ordered ZrSe0.5Te1.5 (P3m1, trigonal), Va_{Te} (q = 0) defect (site 3 of 3), 24 atoms/cell; PBE+D3(BJ); mean density of states in a window of roughly ±0.4 eV centred on E_F 0.404 states/eV per atom
V2B3 (Cmcm), C substituting for B (site 3 of 3), 16.7% C; GGA-PBEsol; mean density of states in a window of roughly ±0.4 eV centred on E_F 0.467 states/eV per atom
Si3Ge2Sn (P3m1, trigonal), Sb_{Sn} defect, 1 in every 4 substituted; GGA-PBEsol; mean density of states in a window of roughly ±0.4 eV centred on E_F 0.172 states/eV per atom
ordered Nb3Al0.5In0.5 (Pm-3, cubic), Ta_{Nb} defect, with 4.17% tantalum; optB88-vdW; mean density of states in a window of roughly ±0.4 eV centred on E_F 1.247 states/eV per atom
ReO3 (P6322, hexagonal), vanadium atom occupying a Re lattice site, biaxial ε_∥ = +1.5% on (0001), doping level 1/6; GGA-PBE; mean density of states in a window of roughly ±0.4 eV centred on E_F 0.266 states/eV per atom
1T-TiS2, Va_{S} (q = 0) defect, 27 atoms/cell; optB88-vdW (remark: doubtful); mean density of states in a window of roughly ±0.4 eV centred on E_F 0.363 states/eV per atom
SrSnP (P4/nmm, tetragonal); GGA-PBEsol; mean density of states in a window of roughly ±0.4 eV centred on E_F 0.265 states/eV per atom
Nb2VSi6 (C222, orthorhombic), Va_{Nb} (q = 0) defect, 36 atoms/cell; DFT-LDA; mean density of states in a window of roughly ±0.4 eV centred on E_F 0.358 states/eV per atom
Hf4ZrCN4 (Imm2); GGA-PBEsol; mean density of states in a window of roughly ±0.4 eV centred on E_F 0.276 states/eV per atom; mixing energy relative to Hf4ZrN5 and Hf4ZrC5 in the Immm structure -24.84 meV per atom
CaNiZnP2 (I-4m2, tetragonal); GGA-PBEsol; mean density of states in a window of roughly ±0.4 eV centred on E_F 0.417 states/eV per atom
tetragonal Zr2Fe; r²SCAN+rVV10; mean density of states in a window of roughly ±0.4 eV centred on E_F 0.945 states/eV per atom
TiMoN2 (P-6m2, hexagonal); rSCAN; mean density of states in a window of roughly ±0.4 eV centred on E_F 0.301 states/eV per atom
MnTe2 (Pa-3, cubic); GGA-PBE (remark: not the ground state); mean density of states in a window of roughly ±0.4 eV centred on E_F 0.780 states/eV per atom; spin polarization near E_F -71.00 %; maximum site-projected spin moment 1.217 Bohr magnetons [measured: ordered moment = 4.28 μB (for Mn, at 4 K)]
Ag6InSn (P4/mmm), neutral Ag vacancy (next to 8 Ag and 4 Sn), 32-atom cell; GGA-PBEsol (remark: doubtful); mean density of states in a window of roughly ±0.4 eV centred on E_F 0.291 states/eV per atom
Ni (Fm-3m, cubic), Mn_{Ni} defect, with 12.5% manganese; GGA-PBE; mean density of states in a window of roughly ±0.4 eV centred on E_F 1.224 states/eV per atom; spin polarization near E_F -40.88 %; M_tot per cell 7.624 Bohr magnetons; maximum site-projected spin moment 3.088 Bohr magnetons
Mo7CrN8 (Cm, monoclinic), C_{N} defect (site 5 of 6), 1 in every 16 substituted; GGA-PBE; mean density of states in a window of roughly ±0.4 eV centred on E_F 0.447 states/eV per atom
TaWSi2C4 (P3m1, trigonal); GGA-PBE; mean density of states in a window of roughly ±0.4 eV centred on E_F 0.370 states/eV per atom
NbSSe (Cm, monoclinic); GGA-PBE; mean density of states in a window of roughly ±0.4 eV centred on E_F 0.666 states/eV per atom
MoW2Al (Imm2, orthorhombic); GGA-PBE; mean density of states in a window of roughly ±0.4 eV centred on E_F 0.641 states/eV per atom; mixing energy relative to Mo3Al and W3Al in the Immm structure 6.116 meV per atom
TaCrMoC3 (P3m1, trigonal), vanadium atom occupying a Ta lattice site, 25% V-doped, under +1% (0001) epitaxial strain; r²SCAN; mean density of states in a window of roughly ±0.4 eV centred on E_F 0.400 states/eV per atom; spin polarization near E_F 23.88 %; M_tot per cell 9.09 Bohr magnetons; maximum site-projected spin moment 2.041 Bohr magnetons
HfFe2 (Fd-3m, cubic), vanadium atom occupying a Hf lattice site, 1 in every 8 substituted; GGA-PBE (remark: doubtful); mean density of states in a window of roughly ±0.4 eV centred on E_F 0.973 states/eV per atom; spin polarization near E_F -14.34 %; M_tot per cell 23.31 Bohr magnetons; maximum site-projected spin moment 1.775 Bohr magnetons
HfZrNb2O8 (P-4m2, tetragonal); GGA-PBE (remark: doubtful: the average over energy may be far from the value at the Fermi level itself, and can even change the other way); mean density of states in a window of roughly ±0.4 eV centred on E_F 0.515 states/eV per atom
TaMoS2Se2 (P-6m2); PBE+rVV10L (remark: doubtful); mean density of states in a window of roughly ±0.4 eV centred on E_F 0.400 states/eV per atom
NiAs-type AuSn; r²SCAN (remark: doubtful); mean density of states in a window of roughly ±0.4 eV centred on E_F 0.304 states/eV per atom
NbWSe2Te2 (P3m1, trigonal), As_{Se} defect (next to 3 Nb), with 25% arsenic; DFT-LDA (remark: doubtful: the average over energy may be far from the value at the Fermi level itself, and can even change the other way); mean density of states in a window of roughly ±0.4 eV centred on E_F 0.479 states/eV per atom
SnMoS2Se2 (P3m1, trigonal), Va_{Mo} (q = 0) defect (site 2 of 2), 36 atoms/cell; rVV10; mean density of states in a window of roughly ±0.4 eV centred on E_F 0.445 states/eV per atom
MnPtNi6 (Fm-3m, cubic); GGA-PBEsol; mean density of states in a window of roughly ±0.4 eV centred on E_F 1.199 states/eV per atom; spin polarization near E_F -28.29 %; maximum site-projected spin moment 3.437 Bohr magnetons
ordered Ta0.5Nb0.5Al3 (C2/m, monoclinic), Nb_{Al} (q = 0) defect (next to 8 Al, 3 Nb and 1 Ta), 24 atoms/cell; DFT-LDA; mean density of states in a window of roughly ±0.4 eV centred on E_F 0.329 states/eV per atom
NbW2CN2 (Cm, monoclinic), Ta_{Nb} defect, with 25% tantalum; optB88-vdW; mean density of states in a window of roughly ±0.4 eV centred on E_F 0.281 states/eV per atom
Ru2RhCoAl4 (P4/mmm, tetragonal), Mo_{Ru} defect, with 12.5% molybdenum; GGA-PBE; mean density of states in a window of roughly ±0.4 eV centred on E_F 0.484 states/eV per atom; spin polarization near E_F -2.90 %; M_tot per cell 2.799 Bohr magnetons; maximum site-projected spin moment 1.233 Bohr magnetons
NbO (Pm-3m, cubic), Se_{O} defect, 1 in every 12 substituted; GGA-PBEsol; mean density of states in a window of roughly ±0.4 eV centred on E_F 0.430 states/eV per atom
NbWSSe3 (P3m1, trigonal), Va_{Nb} (q = 0) defect, 24 atoms/cell; PBE+D3(BJ); mean density of states in a window of roughly ±0.4 eV centred on E_F 0.315 states/eV per atom